DFT results

Within BEEF-vdW, tetragonal Mo-Nb-Ru compound MoNb2Ru3 (space group P4/mmm) is found to have an atomic volume of 15.7 Å³ per atom.

Within CHGNet 0.3.0 (machine-learned potential), InGaPSb (space group Pmm2) (remark: doubtful: it relaxed to a cell whose proportions differ from the given one's by over 8%) is found to have an atomic volume of 27.4 Å³ per atom.

Within PET-MAD-S 1.6 (machine-learned potential), FrCs4HBr4 (space group I4/m) (+1.5% uniaxial strain along [100]) is found to have an atomic volume of 47.3 Å³ per atom.

Within OFR2, monoclinic strontium platinum arsenide (SrPtAs2) (space group P2/m) is found to have an atomic volume of 23.1 Å³ per atom.

Within PET-OMAD-S (machine-learned potential), tetragonal BiCuSeO (space group P4/nmm) (at p = 12 GPa) is found to have an atomic volume of 15.1 Å³ per atom.

cubic TiMo3CN3 (space group Pm-3m) was studied in HSE06, where its atomic volume equals 9.8 Å³ per atom.

Within PBEsol, GaSbTe3 (space group P21/m) is found to have an atomic volume of 30.0 Å³ per atom.

Within MS-B86bl, tetragonal Pd-Cu compound PdCu4 (space group I4/m) is found to have an atomic volume of 12.2 Å³ per atom. Experiment gives PdCu4 (P42/m) a volume of 12.44 Å³/atom (diffraction).

L12 Cu3Al was studied in HSE06, where its atomic volume equals 12.5 Å³ per atom.

cubic iron nickel germanide (FeNi2Ge) (space group Fm-3m) was studied in HSEsol, where its atomic volume equals 11.4 Å³ per atom.

Within PBEsol, tetragonal Ti-Pd-Ni-Au compound TiPdNiAu (space group I-4m2) is found to have an atomic volume of 14.1 Å³ per atom.

tetragonal yttrium osmium phosphide (YOs2P2) (space group I4/mmm) was studied in PET-OMat-S (machine-learned potential), where its atomic volume equals 16.0 Å³ per atom.

Within SCAN+rVV10, rhombohedral ordered Cd0.5Zn0.5Se0.5Te0.5 (space group R3m) (biaxially strained by +1.6% in the (10-10) plane) is found to have an atomic volume of 28.6 Å³ per atom.

Within MS-B86bl, BaSr3O4 (space group Pm-3m) (at 4 GPa) is found to have an atomic volume of 18.0 Å³ per atom.

Within TPSS, MgNbRuIr (space group F-43m) is found to have an atomic volume of 15.4 Å³ per atom.

KVBr6 (space group C2/m) was studied in HSE06, where its atomic volume equals 37.2 Å³ per atom.

CoPt3 (space group C2/m) (+1.2% biaxial strain in the (001) plane) was studied in HSE06, where its atomic volume equals 14.9 Å³ per atom. When unstrained CoPt3 (Pm-3m) is measured, the volume is 14.06 Å³/atom (diffraction).

tetragonal Sr2ZrO3F2 (space group P4/nmm) was studied in PBEsol, where its atomic volume equals 15.3 Å³ per atom.

rhombohedral sodium barium phosphide (Na4BaP2) (space group R-3m) was studied in r2SCAN+SOC, where its atomic volume equals 25.3 Å³ per atom.

monoclinic copper niobium oxide (CuNbO3) (space group C2/m) (biaxially strained by +1% in the (001) plane) was studied in PBEsol, where its atomic volume equals 14.1 Å³ per atom. In the lab, unstrained CuNbO3 (C2/m) shows a volume of 13.54 Å³/atom (diffraction).

trigonal Sn3Se4Te2 (space group P-3m1) (uniaxial strain ε = +1.6% along [11-20]) was studied in HSE06+D3(BJ), where its atomic volume equals 26.4 Å³ per atom.

Within EAM (force field), TiFe2Co2Au (space group Imm2) is found to have an atomic volume of 13.2 Å³ per atom.

Within PBEsol, tetragonal Rb2ZrCl4Br2 (space group I4/m) is found to have an atomic volume of 30.8 Å³ per atom.

Within PET-OMAD-S (machine-learned potential), CdHgTe2 (space group R3m) is found to have an atomic volume of 34.4 Å³ per atom.

Within r²SCAN, triclinic CsVOBrCl3 (space group P1) (biaxially strained by +2% in the (100) plane) is found to have an atomic volume of 29.6 Å³ per atom.

Within PBEsol, spinel Ge2SiN4 (biaxially strained by +2% in the (111) plane) is found to have an atomic volume of 9.7 Å³ per atom.

tetragonal Ru-Pd compound RuPd (space group P4/nmm) was studied in LDA, where its atomic volume equals 13.6 Å³ per atom.

Within LDA, orthorhombic ordered Ge0.25Si0.75 (space group Pmma) (uniaxial strain ε = +1% along [100]) is found to have an atomic volume of 20.4 Å³ per atom.

triclinic ordered RuAl0.75In2.25 (space group P1) (biaxially strained by -1.2% in the (001) plane) was studied in r2SCAN+D3(BJ)-ATM, where its atomic volume equals 20.5 Å³ per atom.

Within LDA, hexagonal cesium scandium oxide (CsScO2) (space group P6_3/mmc) is found to have an atomic volume of 15.3 Å³ per atom.

Within optPBE-vdW, Li2AuCu3 (space group P4/mmm) is found to have an atomic volume of 13.9 Å³ per atom.

tetragonal Ti-Mo-Pt compound Ti4MoPt (space group P4/mmm) was studied in MACE-MPA-0 (machine-learned potential), where its atomic volume equals 16.1 Å³ per atom.